compound  space group  functional  cell volume per atom [Å³ per atom]  observed
Cs3CdBr5  I4/mcm  r2SCAN+rVV10  39.1  volume 40.29 Å³/atom (diffraction)
monoclinic Ir2AsPS2  P21  r2SCAN  15.8  -
orthorhombic NiMnF8  Imm2  r2SCAN+U  11.0  -
orthorhombic Mg5Po3Te2  Cmc21  r2SCAN+rVV10  35.6  -
MnCo3Ge2  Immm  r2SCAN  11.7  -
tetragonal Na2Ta2CSb2  I4/mmm  r2SCAN  21.3  -
ScMoF6  P4/mbm  PBE  16.9  -
tetragonal AcAlF6  P42/mcm  r2SCAN+rVV10  13.2  -
orthorhombic CsLu3O5  Pmmm  r2SCAN  16.8  -
orthorhombic Na2SiN2  Ibam  HSE06  12.4  -
monoclinic CsPbO(CO3)  Cm  r2SCAN  17.6  -
hexagonal YbAuSi  P63/mmc  r2SCAN  20.9  YbAuSi (Imm2): volume 19.49 Å³/atom (diffraction)